Simulation summary

formula & symmetry & case & functional & remark & result & expt. \\
\hline
KYSn2O6 & P4/mmm, no. 123 & - & DFT-PBEsol & - & formation energy -2.15 eV per atom & - \\
MgB2ZrO6 & R-3, no. 148 & - & MACE-MPA-0 (machine-learned potential) & - & mean atomic volume 10.3 Å^3/atom & - \\
anti-Ruddlesden-Popper Sr4P2O & I4/mmm, no. 139 & +3% biaxial strain in the (001) plane & DFT-PBE & - & average electron effective mass 0.31 mₑ & - \\
AgCu2Al3O6 & C2/m & -1.5% biaxial strain in the (001) plane & revPBE+D3(BJ) & - & average electron effective mass 0.62 mₑ & - \\
ScGaP2O8 & P-4, no. 81 & - & PET-OMAD-S (machine-learned potential) & - & mean atomic volume 17.2 Å^3/atom & - \\
W2Mo2Se7Te & P3m1, no. 156 & - & r2SCAN+rVV10 & - & calculated minimum direct band gap 1.029 eV & - \\
KLaTiO4 & I4mm, no. 107 & - & r2SCAN+rVV10 & - & calculated energy gap 2.41 eV & KLaTiO4 (P4/nmm): band gap 4.09 eV (powder) \\
Sr2OSe & R-3m, no. 166 & - & PBE0@PBE & - & calculated energy gap 3.77 eV & - \\
GeSi7 & Cm, no. 8 & started as P1 & DFT (LDA) & - & calculated minimum direct band gap 0.834 eV & - \\
FeSb & P63/mmc & - & DFT-PBEsol & doubtful & mean atomic volume 16.4 Å^3/atom & - \\
Ge5Si11 & Pm, no. 6 & -1% biaxial strain in the (001) plane & GFN1-xTB (tight binding) & doubtful: the gap is so narrow that the bands may be inverted & average electron effective mass 0.31 mₑ & - \\
Sn4S2TeSe & Pm, no. 6 & at 6 GPa & DFT-PBEsol & - & mean atomic volume 23.4 Å^3/atom & - \\
BaCaNb2O6 & P4/mmm, no. 123 & on the lattice of SrCaNb2O6 & optB86b-vdW & - & calculated energy gap 0.00 eV & - \\
AuBiH4 & Cmmm, no. 65 & at 6 GPa & PBE+D3(BJ) & doubtful & lattice parameter c 3.291 Å; avg. NN distance r_NN 1.871 Å & - \\
γ-Ge3N4 & Fd-3m & - & DFT-PBEsol & doubtful & calculated energy gap 2.12 eV & - \\
Ni3Cd3AlAs & Pmm2, no. 25 & at 7.5 GPa & DFT-PBE & - & calculated energy gap 0.00 eV & - \\